DFT results

crystal; space group; lab value; theory; heat of formation [eV atom⁻¹]
Mo7Ru; Im-3m; -; DFT (LDA); 0.07
NiAs-type chromium antimonide; -; formation enthalpy = -5.999 kJ/mol (powder, 298 K, high-temperature direct synthesis calorimetry); MACE-MPA-0 (machine-learned potential); 0.09